First-principles data

CoSe₂Ti₆(10-10) slab in P-62m, 17.8 Å slab by PBEsol+DMFT => calculated band gap Eg 0.00 eV
aluminium antimonide(101) slab in P4₂/mnm, 11.3 Å slab by HSE06 => calculated band gap Eg 1.39 eV; vs measured: bulk AlSb (F-43m): band gap = 1.58 eV (indirect)
Au3Cu in I4/mmm, (100) surface, 4.0 Å film by HSE12s => calculated band gap Eg 0.00 eV; vs measured: bulk Au3Cu (ordered L1_2, Pm-3m): band gap = 0 eV (metallic, no gap)
Ba₂Ga₂SrZn₂(11-20) slab in R-3m, 6.7 Å slab by HSE06 => calculated band gap Eg 0.00 eV
Br₂S₂Zr in P-1, two-dimensional crystal, 4 monolayers by rVV10 => calculated band gap Eg 1.37 eV
Ge₂Mn(101) slab in I4/mcm, 13.2 Å slab by HSE06 => calculated band gap Eg 0.00 eV
Mo₃V₅(110) slab in P4/mmm, 6.4 Å slab by HISS => calculated band gap Eg 0.00 eV
AgCuIn2Se4 in I-42m, (100) surface, 14.8 Å film by HSEsol => calculated band gap Eg 0.78 eV; vs measured: AgCuIn2Se4 (alloy, I-42d): band gap = 1.09 eV (film, 300 K, optical transmission)
MgInGa4O8 in F-43m by r2SCAN => calculated band gap Eg 0.00 eV
CaSc₂Zn₉(100) slab in C2/m, 8.5 Å slab by BLYP => calculated band gap Eg 0.00 eV
Cu₃Pd₃Pt(10-11) slab in R-3, 11.0 Å slab by r2SCAN => calculated band gap Eg 0.00 eV
Ba₂Zn, (110) slab, about 12 Å thick, with strontium in place of the outermost barium by HSE06 => calculated band gap Eg 0.00 eV
MoSi₄Ti₃(010) slab in Cmc2₁, 9.9 Å slab by HISS+SOC => calculated band gap Eg 0.00 eV
Ti5Nb2 in C2/c, (001) surface, 10.7 Å film by HSE06 => calculated band gap Eg 0.00 eV
Ni₂RhSc₃Sn₃, (10-10) slab, with a thickness of about 13 Å, orientation given in the ordered crystal's own axes by r2SCAN => calculated band gap Eg 0.00 eV
In₂SSe in Pmn2₁, two-dimensional crystal, 3 monolayers by HISS => calculated band gap Eg 2.14 eV
CoIrLa in Imma by HSE06 => calculated band gap Eg 0.00 eV
AsS₂ in C2, two-dimensional crystal, 1-layer-thick film by HISS => calculated band gap Eg 3.64 eV
AlNiTh(10-10) slab in P-62m, 12.0 Å slab by HISS+SOC => calculated band gap Eg 0.00 eV
CrSb3S8 in R-3m, sheet, 2 layers by HSE03 => calculated band gap Eg 0.00 eV
C₃Nb₂Ta₂Ti₂ in C2/m by PBEsol => calculated band gap Eg 0.00 eV
HfS2 in R-3m, sheet, 1 layer by GW (G0W0@HSE06) => calculated band gap Eg 3.02 eV; vs measured: bulk HfS2 (1T octahedral layered, P-3m1): band gap = 1.96 eV
MgZnSe2 in Pmn21, (100) surface, 10.2 Å film by HSE06 => calculated band gap Eg 3.24 eV
perovskite YGaO3 in Pnma, (100) surface, 11.1 Å film by HISS => calculated band gap Eg 5.19 eV